Simulation summary

Q: What does PBEsol give for Ba4BiSb in P4/mmm (2 + 2 superlattice)?
A: The calculated band gap is 0.00 eV.

Task: estimate the LDA (VWN) result for an ultrathin sheet of Mo1 S1 Te1.
Answer: calculated band gap 1.02 eV

Q: What does HSE06@PBE give for a sheet of WSeTe (two layers, turned 180°, Te over a hollow)?
A: The calculated band gap is 1.37 eV.

Q: What does HSE06@PBE give for an ultrathin sheet of Sb2 Sn1 Te4 (bilayer, 0° twist, Te atop Sb)?
A: The calculated band gap is 0.64 eV.

When Cd2 Se3 Zn1 (alloy, P63mc) is measured, the band gap is 1.99 eV (295 K, photoluminescence).
Q: What does PBEsol give for Cd2 Se3 Zn1 in P3m1, No. 156?
A: The calculated band gap is 0.52 eV.

Q: What does GW (G0W0@PBE) give for S1 Se1 Sn4 Te2 in Pm, No. 6?
A: The calculated band gap is 0.67 eV.

Task: estimate the PBEsol result for Ag1 Au1 O4 Y2 in P6̄m2, No. 187.
Answer: calculated band gap 2.41 eV

Task: estimate the HSE06 result for Cd4 S2 Se1 Te1 in P4̄m2, No. 115 (SL with (m, n) = (1, 1)).
Answer: calculated band gap 1.46 eV

Task: estimate the r2SCAN+rVV10 result for an ultrathin sheet of Bi1 Sb1 Se1 Te2 (bilayer, 0° twist, Te atop Se).
Answer: calculated band gap 0.59 eV

Q: What does PBE0@PBE give for Cd1 Hg2 S6 Zn3 in Cm, No. 8?
A: The calculated band gap is 2.36 eV.

Task: estimate the LDA (VWN) result for a sheet of MoS2.
Answer: calculated band gap 1.78 eV

Q: What does r2SCAN give for Ag4 La1 Th1 in P6/mmm, No. 191 (SL with (m, n) = (2, 2))?
A: The calculated band gap is 0.00 eV.